Computed values

With DFT-LDA, we obtain for C15 ZrCo2 in Fd-3m, cubic a formation enthalpy of -0.41 eV per atom. Measurements on ZrCo2 (Fd-3m) find a formation enthalpy of -107 kJ/mol (298 K, direct synthesis calorimetry).
With HSEsol, we obtain for KCu4AsS4 in P21, monoclinic a computed electronic band gap of 2.33 eV.